ordered Cd0.8Zn0.2S [I-4, tetragonal], point defect As_S (next to 4 Cd), sublattice concentration 1/15 by r2SCAN → lattice constant a 9.217 Å, lattice constant c 5.729 Å, mean distance from the doped site to its 4 nearest neighbours 2.612 Å, change in volume per atom 0.839 %
Pd5Sn(10-10) [R32, rhombohedral], slab thickness = 5.5 Å by HSE12s (remark: doubtful: it includes the strain energy of another functional's geometry) → surface energy 1.46 J/m2
ordered MnRu2Sb0.5As0.5 [P4/mmm, tetragonal] by TM → density of states within about 0.4 eV of the Fermi level 0.557 states/eV per atom, spin polarisation near the Fermi level 87.36 %, largest spin moment on one atom 3.587 μB
AgRhAl4Cu4 [P4/m, tetragonal] by LDA → volume 12.8 Å³/atom
Rb5AuO2Te [P4/mmm, tetragonal] by PBEsol → shear modulus (Hill average) 10.11 GPa, Young's modulus (Hill average) 26.34 GPa, elastic constant C11 40.39 GPa, elastic constant C12 8.22 GPa, elastic constant C13 13.19 GPa, elastic constant C33 53.00 GPa
Hf4TaSe10 [C2/m, monoclinic], neutral point defect Cu_i, 30-atom supercell, referenced to the pure elements by vdW-DF (remark: doubtful: it includes the strain energy of another functional's geometry) → formation energy 1.17 eV
BiInF6 [R-3, rhombohedral] by HSE06 → calculated band gap 5.58 eV
Zn2Si2As3Sb [C2], Bi substituting for Sb, 1 in 4 by r2SCAN → calculated widest gap near the Fermi level 0.943 eV, calculated gap between filled and empty levels 0.943 eV
Ga2Al4P3Sb3 [Pm, monoclinic], neutral point defect Cu_i, 48-atom supercell, referenced to the pure elements by optB88-vdW (remark: doubtful: it includes the strain energy of another functional's geometry) → formation energy 1.88 eV
L12 VNi3 [Pm-3m, cubic] by r2SCAN → lattice constant a 3.530 Å, density 8.569 g/cm³, mean distance to the nearest neighbour 2.496 Å, mean distance from Ni to its 12 nearest neighbours 2.496 Å
NiAlS2(110) [I-42d, tetragonal], slab thickness = 7.3 Å by mBEEF → magnetic moment 0.25 μB/atom
Cd2HgO3 [R-3m, rhombohedral] by HSE06 → calculated band gap 1.36 eV
CsCaP [P4/nmm], neutral P vacancy, 48-atom cell by PBEsol (remark: doubtful: the moment doesn't fit the electron count, so bands are partly filled on this k-mesh) → net spin moment of the cell 0.567 μB, largest spin moment on one atom 0.030 μB
CaGeP2O8 [C2/c, monoclinic] by HSE06 → lattice constant a 15.87 Å, lattice constant b 5.075 Å, lattice constant c 7.827 Å
Ba2LaRh [P4/nmm, tetragonal], point defect Y_Ba (13-fold site), sublattice concentration 1/16 by r²SCAN+rVV10 → calculated gap between filled and empty levels 0.000 eV
BaPdAgZn [R3m], (11-20) surface, 9.0 Å film by MACE-MPA-0 (machine-learned potential) → surface energy 0.60 J/m2
TiSnS2Se2 [P-3m1], Nb substituting for Ti, 1 in 4 by MS1 → calculated gap between filled and empty levels 0.000 eV
Li2CaGe(110) [Fm-3m, cubic], slab thickness = 9.3 Å by r²SCAN+D3(BJ)-ATM → surface energy 0.92 J/m2
CdZnSe2 [R3m], neutral Cd-on-Zn antisite (site 1 of 2), 32-atom cell by r2SCAN → calculated widest gap near the Fermi level 1.182 eV, calculated gap between filled and empty levels 1.182 eV [measured: undoped CdZnSe2 (alloy, F-43m): band gap = 2.1 eV (experimental value quoted from Adachi's 2009 compilation)]
RhNi3Pt [Cm, monoclinic] by MACE-MPA-0 (machine-learned potential) → transverse speed of sound in a polycrystal 2.675 km/s, elastic Debye temperature 382.1 K
Ag3Cu [P4/nmm, tetragonal] by mBEEF (remark: doubtful: it includes the strain energy of another functional's geometry) → formation energy 0.04 eV/atom
TaNbVW(110) [F-43m, cubic], slab thickness = 11.2 Å by HISS+SOC → calculated band gap 0.00 eV
D019 Fe3Ga [P63/mmc], (10-10) surface, 4.4 Å film by GAM → work function 4.43 eV
La3Ga3Ge(010) [Imm2, orthorhombic], slab thickness = 11.1 Å by PBEsol → density of states within about 0.2 eV of the Fermi level 0.830 states/eV per atom